Calculated properties

Within PBEsol, Mn2GeAl (P4/mmm) is found to have a lattice constant a of 2.909 Å, a lattice constant c of 5.739 Å, a density of 7.164 g/cm³ and a mean distance to the nearest neighbour of 2.482 Å.
Within r2SCAN, Ti2PdNiSi4 (Pm) (-2.4% uniaxial strain parallel to [010]) is found to have a lattice constant a of 4.996 Å, a lattice constant b of 3.737 Å, a lattice constant c of 5.875 Å, a density of 5.668 g/cm³, a mean distance to the nearest neighbour of 2.439 Å and a shortest distance from Si to its first shell of neighbours of 2.365 Å.
Within r2SCAN, MnSnSb2O8 (Cmmm) (remark: not the ground state) is found to have a lattice constant a of 6.580 Å, a lattice constant b of 6.855 Å, a lattice constant c of 6.319 Å, a density of 6.352 g/cm³ and a mean distance to the nearest neighbour of 2.003 Å.
When unstrained Al4SiC4 (hexagonal, P63mc) is measured, the density is 3.03 g/cm³. When unstrained Al4SiC4 (8H, P63mc) is measured, a = 3.277, c = 21.676 Å (X-ray diffraction). Within HSE06, α-Al4SiC4 (+1% uniaxial strain parallel to [0001]) is found to have a lattice constant a of 3.266 Å, a lattice constant c of 21.89 Å, a density of 3.023 g/cm³, a mean distance to the nearest neighbour of 1.943 Å, a shortest distance from Al to its first shell of neighbours of 1.915 Å and a longest distance from Al to its first shell of neighbours of 2.203 Å.
When unstrained BiAlO3 (R3c) is measured, a = 5.375, c = 13.391 Å (powder). When unstrained BiAlO3 (perovskite, R3c) is measured, the density is 8.201 g/cm³ (from unit-cell volume). rhombohedral perovskite BiAlO3 (-2.4% uniaxial strain parallel to [11-20]) was studied in HSE06, where its lattice constant a equals 5.392 Å, its lattice constant c equals 13.40 Å, its density equals 8.559 g/cm³, its mean distance to the nearest neighbour equals 1.932 Å, its shortest distance from O to its first shell of neighbours equals 1.853 Å and its longest distance from O to its first shell of neighbours equals 2.072 Å.
Within PBEsol, TaRu6Al5 (Cmmm) is found to have a lattice constant a of 4.260 Å, a lattice constant b of 12.72 Å, a lattice constant c of 6.014 Å, a density of 9.397 g/cm³ and a mean distance to the nearest neighbour of 2.581 Å.
Experimentally, C20H20AsF6O4S12 (P-1) has a = 5.752, b = 9.428, c = 15.874 Å (single crystal, 293 K, single-crystal X-ray diffraction, on the paper's own axes). Within rVV10, C20H20AsF6O4S12 (P-1) (pressurized to 4 GPa) is found to have a lattice constant a of 5.179 Å, a lattice constant b of 8.908 Å, a lattice constant c of 15.48 Å, a density of 2.320 g/cm³, a mean distance to the nearest neighbour of 1.348 Å and a shortest distance from H to its first shell of neighbours of 1.088 Å.
Mo4Ru3Ni3 (P3m1) was studied in PBEsol, where its lattice constant a equals 2.689 Å, its lattice constant c equals 21.52 Å, its density equals 10.63 g/cm³ and its mean distance to the nearest neighbour equals 2.587 Å.
Within PBEsol, Mn3Co2Ni7 (Pmmm) (at 12 GPa) is found to have a lattice constant a of 3.406 Å, a lattice constant b of 3.442 Å, a lattice constant c of 10.34 Å, a density of 9.502 g/cm³, a mean distance to the nearest neighbour of 2.415 Å and a shortest distance from Mn to its first shell of neighbours of 2.407 Å.
HfGeN2O (Cc) (-1.5% biaxial strain in the (001) plane) was studied in HSE06, where its lattice constant a equals 10.02 Å, its lattice constant b equals 6.076 Å, its lattice constant c equals 5.481 Å, its density equals 5.875 g/cm³, its mean distance to the nearest neighbour equals 1.810 Å and its shortest distance from O to its first shell of neighbours equals 1.746 Å.
Within r2SCAN, SrCaCu2As2 (P-3m1) (-1.5% uniaxial strain parallel to [0001]) is found to have a lattice constant a of 4.217 Å, a lattice constant c of 8.131 Å, a density of 5.367 g/cm³, a mean distance to the nearest neighbour of 2.677 Å, a shortest distance from Ca to its first shell of neighbours of 3.089 Å and a longest distance from Ca to its first shell of neighbours of 3.113 Å.
Within HSE06+D3, C4Br2F6Te (C2/c) (pressurized to 4.5 GPa) is found to have a lattice constant a of 8.947 Å, a lattice constant b of 9.976 Å, a lattice constant c of 8.917 Å, a density of 3.866 g/cm³, a mean distance to the nearest neighbour of 1.578 Å and a shortest distance from F to its first shell of neighbours of 1.305 Å.
CuBiO2 (P21/m) (-2.25% biaxial strain in the (001) plane) was studied in PBEsol, where its lattice constant a equals 5.898 Å, its lattice constant b equals 3.504 Å, its lattice constant c equals 6.628 Å, its density equals 8.088 g/cm³, its mean distance to the nearest neighbour equals 1.909 Å and its shortest distance from Bi to its first shell of neighbours equals 2.192 Å.
As measured, Ar (fcc, Fm-3m) at ambient pressure has a = 5.31 Å (4 K). As measured, Ar (solid, Fm-3m) at ambient pressure has a density of 1.77 g/cm³ (solid). fcc Ar (Fm-3m) (at 2 GPa) was studied in r2SCAN+D3(BJ) (remark: doubtful), where its lattice constant a equals 4.865 Å, its density equals 2.304 g/cm³, its mean distance to the nearest neighbour equals 3.440 Å, its shortest distance from Ar to its first shell of neighbours equals 3.440 Å, its longest distance from Ar to its first shell of neighbours equals 3.440 Å and its change in volume equals -22.46 %.
ordered Si0.5Ge0.375Sn0.125 (Pmm2) (under biaxial strain of +4.5% in the (010) plane) was studied in r2SCAN, where its lattice constant a equals 4.182 Å, its lattice constant b equals 7.893 Å, its lattice constant c equals 5.909 Å, its density equals 3.822 g/cm³, its mean distance to the nearest neighbour equals 2.460 Å and its shortest distance from Sn to its first shell of neighbours equals 2.607 Å.
Measurements on NbAl3 (I4/mmm) find a = 3.845, c = 8.601 Å (diffraction). Measurements on NbAl3 (DO22, I4/mmm) find a density of 4.5 g/cm³ (approximate). D022 niobium trialuminide was studied in r2SCAN, where its lattice constant a equals 3.830 Å, its lattice constant c equals 8.570 Å, its density equals 4.592 g/cm³ and its mean distance to the nearest neighbour equals 2.709 Å.
SrAuGe2 (Cmcm) (under biaxial strain of +1% in the (001) plane) was studied in r2SCAN, where its lattice constant a equals 4.634 Å, its lattice constant b equals 18.69 Å, its lattice constant c equals 4.265 Å, its density equals 7.731 g/cm³, its mean distance to the nearest neighbour equals 2.769 Å and its shortest distance from Ge to its first shell of neighbours equals 2.527 Å.
Within r2SCAN, ScMn2Al5 (I4/mmm) (under biaxial strain of +0.8% in the (001) plane) is found to have a lattice constant a of 4.007 Å, a lattice constant c of 15.57 Å, a density of 3.848 g/cm³, a mean distance to the nearest neighbour of 2.651 Å, a shortest distance from Al to its first shell of neighbours of 2.590 Å and a longest distance from Al to its first shell of neighbours of 2.926 Å.
GeSnSTe (P4/mmm) (at 2 GPa) was studied in r2SCAN, where its lattice constant a equals 4.197 Å, its lattice constant c equals 5.771 Å, its density equals 5.734 g/cm³, its mean distance to the nearest neighbour equals 2.886 Å, its shortest distance from Sn to its first shell of neighbours equals 2.886 Å and its longest distance from Sn to its first shell of neighbours equals 2.968 Å.
Nb2MoAl12 (Cm) (+1% uniaxial strain along [010]) was studied in r2SCAN, where its lattice constant a equals 5.301 Å, its lattice constant b equals 18.12 Å, its lattice constant c equals 5.248 Å, its density equals 4.045 g/cm³, its mean distance to the nearest neighbour equals 2.652 Å and its shortest distance from Mo to its first shell of neighbours equals 2.587 Å.
BeSn2ZnTe4 (C2/m) (-1% biaxial strain in the (001) plane) was studied in PBEsol, where its lattice constant a equals 14.16 Å, its lattice constant b equals 4.059 Å, its lattice constant c equals 7.113 Å, its density equals 6.785 g/cm³, its mean distance to the nearest neighbour equals 2.813 Å and its shortest distance from Be to its first shell of neighbours equals 2.700 Å.
Ni2Ag4Cu3Sn3 (P3m1) was studied in r2SCAN, where its lattice constant a equals 4.445 Å, its lattice constant c equals 11.20 Å, its density equals 9.495 g/cm³ and its mean distance to the nearest neighbour equals 2.649 Å.
SrGeP2O8 (C2/m) (+1.2% biaxial strain in the (001) plane) was studied in r2SCAN, where its lattice constant a equals 7.946 Å, its lattice constant b equals 5.150 Å, its lattice constant c equals 7.301 Å, its density equals 3.902 g/cm³, its mean distance to the nearest neighbour equals 1.646 Å and its shortest distance from P to its first shell of neighbours equals 1.504 Å.
Mn6S4SeTe (Cm) (+0.5% uniaxial strain parallel to [001]) was studied in HSE06 (remark: not the ground state), where its lattice constant a equals 21.48 Å, its lattice constant b equals 4.125 Å, its lattice constant c equals 7.189 Å, its density equals 3.677 g/cm³, its mean distance to the nearest neighbour equals 2.491 Å and its shortest distance from Se to its first shell of neighbours equals 2.576 Å.